Computed values

crystal	space group	system	theory	result	experiment
Mg<sub>2</sub>Rh<sub>6</sub>C (111) surface	Fm-3m, No. 225	13.6 Å film	r²SCAN+D3(BJ)	DOS near E<sub>F</sub> (about ±0.2 eV) 0.745 states/eV per atom	-
AlN (aluminum nitride)	P4<sub>2</sub>/mnm, No. 136	(110)-oriented surface, 16.8 Å film	HSE12s	computed minimum direct band gap 3.897 eV	AlN (F-43m): smallest direct gap = 5.93 eV (film, spectroscopic ellipsometry)